formula, space group, system, method, remark, result, lab value
cadmium telluride, Pm-3n, -, r2SCAN+rVV10, -, atomic volume 43.3 Å³ per atom, CdTe (F-43m): volume = 34.01 Å³/atom (diffraction)
LiCa3ErO5, C2, -, r2SCANh, 4f moments left out, magnetic moment 0.00 μB/atom, -
Pb2WMoO8, I-4, (001) surface, r2SCAN+rVV10, -, surface energy γ 0.51 J m⁻², -
ThAl4C4, I4/m, -, r²SCAN, -, heat of formation -0.34 eV per atom, -
EuCo5, Pnma, -, r²SCAN, -, heat of formation 0.06 eV per atom, -
LaTa2Ru3, P4/mmm, -, r²SCAN, -, E_surf for the lowest-energy termination of the most easily formed face 0.78 J m⁻²; work function ϕ of the energetically favoured termination of the easiest-to-form crystal face 2.00 eV, -
Na7CuSi8O8N8, P1, -, r2SCAN+rVV10, -, EST (hole) 1.23 eV; single-particle level of the hole polaron measured from the VBM 2.35 eV, -
Cu2CdSiSe2S2, C2, -, r²SCAN, -, atomic volume 20.6 Å³ per atom, -
Ti16WRu15, Fm-3m, -, r²SCAN, -, atomic volume 14.5 Å³ per atom, -
Mo6N7, Fm-3m, -, r²SCAN, -, atomic volume 10.9 Å³ per atom, -
KTlAl2As4S10, P1, -, r²SCAN, -, formation energy with respect to competing phases 11 meV per atom; cohesive energy per atom 3.50 eV per atom, -
LiNbO3-type zinc metatitanate, -, -, r²SCAN, -, electron self-trapping energy 0.45 eV; depth of the electron polaron state below the conduction band minimum 1.20 eV, -